Simulation summary

- Ag3AsS4 (Pmn2_1): GGA-PBE volume 23.2 Å³/atom; vs experiment: volume = 22.33 Å³/atom (diffraction)
- GaFeK2O4 (Pc): r2SCAN+U volume 15.8 Å³/atom
- CdNi2O5 (P-1): r2SCAN+U volume 10.8 Å³/atom
- Bi2PbSr4Ba (I-4m2): r²SCAN volume 49.3 Å³/atom
- Ag2SrO4 (I4_1/a): r²SCAN volume 13.8 Å³/atom
- RbF (Amm2): r2SCAN+rVV10 volume 20.1 Å³/atom; vs experiment: RbF (Fm-3m): volume = 22.43 Å³/atom (diffraction)
- RhCo2Mn3As3 (Amm2): r²SCAN volume 13.8 Å³/atom
- Mn2CuSrO6 (C2/m): r²SCAN volume 12.9 Å³/atom